First-principles data

CsCl-type TiBe / DFT (r2SCAN) / volume: 12.6 Å3/atom
MnFeIn2O6 in P1 / r2SCAN+U / volume: 11.4 Å3/atom
hafnium oxide (HfO<sub>2</sub>) in P-3m1, treated as non-magnetic / DFT (PBE) / volume: 17.5 Å3/atom [observed: HfO2 (P21/c): volume 11.53 Å³/atom (diffraction)]
GdAuAl in P-62m / DFT (r2SCAN) / volume: 21.2 Å3/atom
silver aluminum sulfide (AgAl<sub>5</sub>S<sub>8</sub>) in R-3m / DFT (r2SCAN) / volume: 18.5 Å3/atom
barium tantalum vanadium oxide (Ba<sub>8</sub>Ta<sub>3</sub>V<sub>3</sub>O<sub>23</sub>) in R3m / DFT (r2SCAN) / volume: 14.7 Å3/atom
ZrH2Si2O5 in C2 / r2SCAN+rVV10 / volume: 15.7 Å3/atom
Au1 C2 K1 N2 in R-3m / DFT (r2SCAN) / volume: 20.1 Å3/atom [observed: Au1 C2 K1 N2 (R-3): volume 22.41 Å³/atom (diffraction)]
lanthanum copper rhodium oxide (La<sub>2</sub>CuRhO<sub>6</sub>) in R-3 / r2SCAN+rVV10 / volume: 12.0 Å3/atom
NaTaSe2 in P63/mmc / DFT (r2SCAN) / volume: 20.2 Å3/atom
W2Te3Se in Pmn21, no spin / r2SCAN+rVV10 / volume: 25.2 Å3/atom
niobium bromide (NbBr<sub>4</sub>) in C2/m / DFT (PBE) / volume: 36.8 Å3/atom
O2 P1 in R3 / r2SCAN+D4 / volume: 14.1 Å3/atom
NaTl3Se4 in I422 / DFT (r2SCAN) / volume: 27.9 Å3/atom
scandium chromium boride (ScCrB<sub>3</sub>) in Cmcm / DFT (r2SCAN) / volume: 9.7 Å3/atom
potassium lanthanum titanium oxide (KLaTiO<sub>4</sub>) in P2<sub>1</sub>/m / DFT (r2SCAN) / volume: 20.6 Å3/atom [observed: KLaTiO4 (P4/nmm): volume 14.20 Å³/atom (298 K, diffraction)]
CsRb2As in Pmmn / DFT (r2SCAN) / volume: 39.4 Å3/atom
strontium iron hafnium oxide (Sr<sub>2</sub>FeHfO<sub>6</sub>) in I-4c2 / PBE+U / volume: 13.0 Å3/atom
MnCl3 in C2/c / r2SCAN+U+rVV10 / volume: 21.6 Å3/atom
Lu2Ir3Si5 in Ibam / DFT (r2SCAN) / volume: 16.1 Å3/atom
Ca<sub>3</sub>Pb intermetallic in Pm-3m / DFT (r2SCAN) / volume: 32.0 Å3/atom
cobalt manganese sulfide (Co<sub>2</sub>MnS<sub>6</sub>) in P2<sub>1</sub>/c / DFT (PBE) / volume: 13.7 Å3/atom
KMn2SbO in I4mm / r2SCAN+rVV10 / volume: 21.5 Å3/atom
barium lanthanum bismuth oxide (Ba<sub>2</sub>LaBiO<sub>6</sub>) in I4/m / hybrid DFT (HSE06) / volume: 16.9 Å3/atom
NaGeB3 in Cmcm / DFT (r2SCAN) / volume: 12.5 Å3/atom
orthorhombic SnSe in Pnma / DFT (PBE) / volume: 27.9 Å3/atom [observed: SnSe (Fm-3m): volume 27.27 Å³/atom (diffraction)]
potassium iron oxide (K<sub>13</sub>Fe<sub>4</sub>O<sub>17</sub>) in I4 / r2SCAN+U / volume: 17.8 Å3/atom
lanthanum fluoride (LaF<sub>3</sub>) in Pm-3m / DFT (PBE) / volume: 25.8 Å3/atom [observed: LaF3 (P-3c1): volume 13.74 Å³/atom (diffraction)]
NdScN2 in R-3m / DFT (PBE) / volume: 14.3 Å3/atom
KVMoO6 in P-1 / r2SCAN+rVV10 / volume: 14.3 Å3/atom
LaCu2In in Fm-3m, no spin / DFT (PBE) / volume: 20.6 Å3/atom [observed: LaCu2In (Fm-3m): volume 20.14 Å³/atom (diffraction)]
L10 FePd in P4/mmm / DFT (PBE) / volume: 13.9 Å3/atom